First-principles data

- wurtzite magnesium sulfide (P63mc): PBE0 volume 22.6 Å³ per atom [expt.: MgS (Fm-3m): volume = 17.61 Å³/atom (diffraction)]
- Sn4SiCGe4 (P1), under 1 GPa pressure: PET-OMat-S+D3(BJ) (machine-learned potential) volume 23.6 Å³ per atom
- BaCaSnO4 (Cmc21): r2SCAN meta-GGA volume 15.2 Å³ per atom
- Ta3W3Mo2 (Immm), uniaxial strain ε = -1.2% along [001]: r2SCAN meta-GGA volume 16.4 Å³ per atom
- Cd7ZnSeTe7 (R3m), under biaxial strain of -2% in the (0001) plane: MACE-MPA-0 (machine-learned potential) volume 34.1 Å³ per atom
- NiS (Cmc21): DFT (PBEsol) volume 15.3 Å³ per atom [expt.: NiS (R3m): volume = 14.02 Å³/atom (diffraction)]
- ordered Sn0.5Si6.5Pb (P-42m), under biaxial strain of +1.2% in the (001) plane: SG4 volume 22.8 Å³ per atom
- ordered Mg0.2Hg0.8S (P3m1): PET-OMAD-S (machine-learned potential) volume 24.7 Å³ per atom